Ca1 O6 Ta2 (P-31m), gap: HSE06, wavelength: 589, thickness: 500 | an independent-particle absorption spectrum (r²SCAN, shifted to HSE06's gap) | calculated height of the onset of absorption above the band gap: 0.05 eV | refractive index at 589 nm: 2.02 | birefringence at 589 nm: 0.146
As4 B2 Ge1 O13 Si1 (P1), gap: HSE06, wavelength: 589, thickness: 500 | an independent-particle absorption spectrum (r²SCAN, shifted to HSE06's gap) | calculated height of the onset of absorption above the band gap: 0.06 eV | refractive index at 589 nm: 1.60 | birefringence at 589 nm: 0.101
Mo3 S16 Te6 W8 (P321) | an independent-particle absorption spectrum (r²SCAN, shifted to HSE06's gap) | calculated height of the onset of absorption above the band gap: 0.18 eV | birefringence at 589 nm: 1.158 | refractive index at 589 nm: 4.28
CaDy16HfSe8S19 (Cm), gap: G0W0, wavelength: 589, thickness: 500 | an independent-particle absorption spectrum (r²SCAN, shifted to G0W0's gap) (remark: 4f levels left out) | calculated height of the onset of absorption above the band gap: 0.93 eV | refractive index at 589 nm: 2.45 | birefringence at 589 nm: 0.177
Bi2 K2 Li2 Sr1 (R-3m) | an independent-particle absorption spectrum (r²SCAN, shifted to HSE06+D3's gap) | calculated height of the onset of absorption above the band gap: 0.23 eV
Br1 Cu1 Hg1 Te1 (Pmma) | an independent-particle absorption spectrum (r²SCAN, shifted to HSE06's gap) | calculated height of the onset of absorption above the band gap: 0.27 eV | birefringence at 589 nm: 0.664 | refractive index at 589 nm: 2.98
Fe1 Mo1 O3 (R3c) | r²SCAN+U | calculated height of the onset of absorption above the band gap: 0.03 eV | birefringence at 589 nm: 0.439 | refractive index at 589 nm: 2.91
K2 Mg1 Te2 (Ibam) | an independent-particle absorption spectrum (r²SCAN+rVV10, shifted to HSE06's gap) | calculated height of the onset of absorption above the band gap: 0.18 eV | birefringence at 589 nm: 0.048 | refractive index at 589 nm: 2.20
Al1 Br4 Cl2 H8 Li1 O8 Zn3 (P1) | an independent-particle absorption spectrum (r²SCAN+rVV10, shifted to HSE06's gap) | calculated height of the onset of absorption above the band gap: 0.51 eV | birefringence at 589 nm: 1.197
SiF2 (Cmcm) | an independent-particle absorption spectrum (r²SCAN, shifted to HSE06's gap) | calculated height of the onset of absorption above the band gap: 0.01 eV | birefringence at 589 nm: 0.842 | refractive index at 589 nm: 1.76
LiGaWMo2O8 (Cmc21), gap: HSE06, wavelength: 633, thickness: 500 | an independent-particle absorption spectrum (r²SCAN, shifted to HSE06's gap) | calculated height of the onset of absorption above the band gap: 0.01 eV | refractive index at 633 nm: 2.76 | birefringence at 633 nm: 0.827
Cu1 Ho1 O3 (Pnma) | r²SCAN+U (remark: 4f levels left out) | calculated height of the onset of absorption above the band gap: 0.12 eV | birefringence at 589 nm: 0.252 | refractive index at 589 nm: 2.22
S4 Sc2 Sr1 (Pnma) | an independent-particle absorption spectrum (r²SCAN+rVV10, shifted to HSE06's gap) | calculated height of the onset of absorption above the band gap: 0.61 eV | birefringence at 589 nm: 0.101 | refractive index at 589 nm: 2.69
Lu2 S4 Zn1 (P-3m1), gap: HSE06, wavelength: 589, thickness: 500 | an independent-particle absorption spectrum (r²SCAN+rVV10, shifted to HSE06's gap) | calculated height of the onset of absorption above the band gap: 1.35 eV | refractive index at 589 nm: 2.54 | birefringence at 589 nm: 0.001
Ga2 Se3 (Cmc21) | an independent-particle absorption spectrum (r²SCAN, shifted to HSE06's gap) | calculated height of the onset of absorption above the band gap: 0.27 eV | birefringence at 589 nm: 0.558 | refractive index at 589 nm: 2.95 [measured: Ga2 Se3 (F-43m): refractive index = 2.7 (Wemple-DiDomenico fit to the index from reflectance below the gap)]
Ni5 Sb5 Y1 Zr3 (P1) | an independent-particle absorption spectrum (r²SCAN, shifted to HSE06's gap) | calculated height of the onset of absorption above the band gap: 0.63 eV | birefringence at 589 nm: 0.191 | refractive index at 589 nm: 4.91
As3 Cl4 Ga3 Ge2 H4 (P3m1) | an independent-particle absorption spectrum (r²SCAN, shifted to HSE06's gap) | calculated height of the onset of absorption above the band gap: 0.00 eV | birefringence at 589 nm: 0.699 | refractive index at 589 nm: 2.60
O3 Ti1 V1 (R-3), gap: HSE06, wavelength: 589, thickness: 500 | an independent-particle absorption spectrum (r²SCAN+U, shifted to HSE06's gap) | calculated height of the onset of absorption above the band gap: 0.26 eV | refractive index at 589 nm: 4.31 | birefringence at 589 nm: 1.222
GaSbHBr (P3m1) | an independent-particle absorption spectrum (r²SCAN, shifted to HSE06's gap) | calculated height of the onset of absorption above the band gap: 0.00 eV | birefringence at 589 nm: 0.594 | refractive index at 589 nm: 2.66
Bi2 O7 Ti2 (P32), gap: own, wavelength: 589, thickness: 500 | DFT (r2SCAN) | calculated height of the onset of absorption above the band gap: 0.00 eV | refractive index at 589 nm: 2.56 | birefringence at 589 nm: 0.002
CaTh2O5 (P21/c) | an independent-particle absorption spectrum (r²SCAN, shifted to HSE06's gap) | calculated height of the onset of absorption above the band gap: 0.13 eV | birefringence at 589 nm: 0.037 | refractive index at 589 nm: 2.04
Lu2 O7 Pb4 (Iba2) | an independent-particle absorption spectrum (r²SCAN, shifted to HSE06's gap) | calculated height of the onset of absorption above the band gap: 0.17 eV | birefringence at 589 nm: 0.021 | refractive index at 589 nm: 2.34
tetragonal AgInSe2, gap: HSE06, wavelength: 1550, thickness: 500 | an independent-particle absorption spectrum (r²SCAN+rVV10, shifted to HSE06's gap) | calculated height of the onset of absorption above the band gap: 0.10 eV | refractive index at 1550 nm: 2.87 | birefringence at 1550 nm: 0.050 [measured: refractive index = 2.62 (chalcopyrite, at 10600 nm), size of the birefringence = 0.003 (ne > no)]
AlSbO4 (Cmm2), gap: G0W0, wavelength: 589, thickness: 500 | an independent-particle absorption spectrum (r²SCAN, shifted to G0W0's gap) | calculated height of the onset of absorption above the band gap: 1.96 eV | refractive index at 589 nm: 1.86 | birefringence at 589 nm: 0.081